First-principles data

[r²SCAN] B2 FeCo (space group Pm-3m): bulk modulus = 200 GPa; vs measured: bulk modulus = 188 GPa (300 K)
[r²SCAN] baddeleyite-type LuOF: bulk modulus = 143 GPa
[r²SCAN] Sc2TiO5 (space group No. 62): bulk modulus = 214 GPa
[r²SCAN] TmTaB4 (space group P6/mmm): bulk modulus = 243 GPa
[r²SCAN] Ti3GeC2 MAX phase: bulk modulus = 188 GPa; vs measured: bulk modulus = 179 GPa (anvil cell compression)
[r²SCAN] Lu3Sb2Se (space group No. 164): bulk modulus = 73 GPa
[r2SCAN+rVV10] Ba2Ag3Ga (space group Imm2): bulk modulus = 39 GPa
[r2SCAN+rVV10] Li5Ti8O16 (space group No. 1): bulk modulus = 170 GPa
[r2SCAN+rVV10] Y5CuTe4 (space group C2/m): bulk modulus = 62 GPa
[r²SCAN] HfRuGa (space group No. 189): bulk modulus = 177 GPa
[r²SCAN] Sc2O2S (space group No. 194): bulk modulus = 151 GPa
[r²SCAN] HfCrB4 (space group Cmmm): bulk modulus = 257 GPa
[r2SCAN+rVV10] beta-GaSe (space group P63/mmc): bulk modulus = 32 GPa; vs measured: GaSe (P-6m2): bulk modulus = 34 GPa (give or take 2, by compression)
[r2SCAN+U] Mg2CrO4 (space group No. 227): bulk modulus = 172 GPa
[r²SCAN] Re4As6Se3 (space group No. 160): bulk modulus = 106 GPa
[r2SCAN+U] Fe9Ga7O24 (space group No. 1): bulk modulus = 192 GPa